| Crystal | Symmetry | System | lab value | Theory | Remark | Result |
|---|---|---|---|---|---|---|
| Mg2Al2Se5 | P-3m1 | at 2 GPa | - | DFT (LDA) | - | conduction-band effective mass 0.18 m₀ |
| trigonal H₂Ca₂O₃ | P3̄m1, #164 | under uniaxial strain of +1.6% in the [112̄0] direction | - | rev-vdW-DF2 | - | onset energy of strong light absorption (abs. coeff. 10/μm) 4.986 eV; optical reflectance for 589 nm light 8.258 %; n(589 nm) 1.806; imaginary refractive index (589 nm) 0.000; n(193 nm) 1.905; imaginary refractive index (193 nm) 0.424 |
| cubic Pb₂FeNbO₆ | Fm3̄m, #225 | - | - | MVS | not the ground state | net spin moment 0.50 μB per atom |
| Au | Im-3m | - | Au (Fm-3m): volume 16.96 Å³/atom (diffraction) | DFT (LDA) | - | atomic volume 16.8 Å³ per atom |
| rhombohedral YNbNi₂Sn₂ | R3m, #160 | - | - | DFT-r2SCAN | - | unit-cell parameter a 4.323 Å; cell parameter along the c axis 21.67 Å; density 7.623 g/cm³; avg. NN distance rNN 2.552 Å |
| monoclinic Ca₂AgGe₂ | C2/m, #12 | - | - | DFT-r2SCAN | - | mean distance between the silver site and the 4 closest atoms 2.725 Å |
| tetragonal Ag₉Cu | P4/m, #83 | under biaxial strain of -1.5% in the (100) plane | - | GFN1-xTB (tight binding) | - | energy relative to the unstrained structure 2.356 meV/atom; half-trace of the in-plane stress tensor (compression negative) -1.384 GPa |
| tetragonal Y₂CuZn₄Ga₃ | P4̄m2, #115 | under biaxial strain of -1% in the (100) plane | - | DFT-PBEsol | - | energy relative to the unstrained structure 2.079 meV/atom; half-trace of the in-plane stress tensor (compression negative) -1.892 GPa |